CdSnO3 (C2/m, no. 12), -3.6% equibiaxial strain in (001), other strain components zero by DFT-PBEsol => calculated lowest direct band-gap energy E_dir 0.683 eV; vs measured: unstrained CdSnO3 (Pnma): optical gap 3.0 eV (at an unstated temperature)
In3AlP4 (R3m, no. 160) by PET-OMAD-S+D3(BJ) (machine-learned potential) => cell volume per atom 23.4 Å³/atom
La5YO9 (P3m1, no. 156) by PBE0@PBE => calculated lowest direct band-gap energy E_dir 6.584 eV
Cu2MgSiO4 (P-3m1) by DFT-PBEsol => ρ_calc 4.781 g/cc, average nearest-neighbor distance 1.838 Å, a-axis lattice constant 2.916 Å, c 11.48 Å, ⟨d⟩ from the Mg site to its 6 NNs 2.018 Å
ScGe2SbSe5 (P3m1, no. 156) by DFT (LDA) (remark: doubtful) => CBM effective mass 0.58 mₑ
AlGa3N2AsP (Cm, no. 8) by DFT-PBEsol => electronic density of states near the Fermi level (within about 0.2 eV) 0.030 states/eV per atom
Ba2H3NO6 (P-62m, no. 189) by MACE-MPA-0 (machine-learned potential) => cell volume per atom 13.8 Å³/atom; vs measured: volume 13.09 Å³/atom (150 K, diffraction)
SiC (P-6m2, no. 187) by rev-vdW-DF2 => ΔEf 1.12 eV/atom; vs measured: SiC (F-43m): formation enthalpy -73.1 kJ/mol, or -0.379 eV per atom (give or take 0.033, at 298 K)